* Nb2Ti2GeSi (P4mm): vdW-DF-cx volume 15.9 Å³ per atom
* N1 Nb1 (I41md, No. 109), -2.4% equibiaxial strain in (001): DFT (PBEsol) volume 10.3 Å³ per atom [experiment: unstrained N1 Nb1 (Fm-3m): volume = 10.52 Å³/atom (diffraction)]
* Ge1 P4 Ru1 Sn3 (P1, No. 1): DFT (PBEsol) energy of formation -0.18 eV per atom
* Au1 Hf1 Pt2 (P4/mmm, No. 123): MACE-MPA-0 (machine-learned potential) elastic constant C44 76.43 GPa, Poisson's ratio (Hill average) 0.352, longitudinal speed of sound in a polycrystal 4.090 km/s, transverse speed of sound in a polycrystal 1.954 km/s, elastic Debye temperature 255.3 K
* Hg2 Mg1 Te3 (Cmc21, No. 36): hybrid DFT (HSE06) computed band gap 1.09 eV
* ordered Cd0.2Zn0.8Se0.2Te0.8 (R3m, No. 160): r²SCAN+D4 volume 28.3 Å³ per atom
* Ba4 Cl1 H1 N2 (R-3m, No. 166): hybrid DFT (HSE06) bulk modulus 39 GPa
* WNi4 (R-3m): PET-OMat-S (machine-learned potential) elastic constant C44 78.75 GPa, Poisson's ratio (Hill average) 0.372, longitudinal speed of sound in a polycrystal 4.974 km/s, transverse speed of sound in a polycrystal 2.245 km/s, elastic Debye temperature 327.8 K
* ordered CuGa2AsSe1.5S0.5 (C2, No. 5): DFT (PBEsol) transverse speed of sound in a polycrystal 2.542 km/s, elastic Debye temperature 304.5 K
* Ge3 Ni1 Sr1 (I4mm, No. 107): DFT-LDA density of states within about 0.2 eV of the Fermi level 0.317 states/eV per atom
* LaPbO2Br (I4mm), +1% biaxial strain in the (001) plane: DFT (r2SCAN) volume 22.5 Å³ per atom
* ordered LiMg0.5Zn0.5As (P-4m2, No. 115): BEEF-vdW volume 19.1 Å³ per atom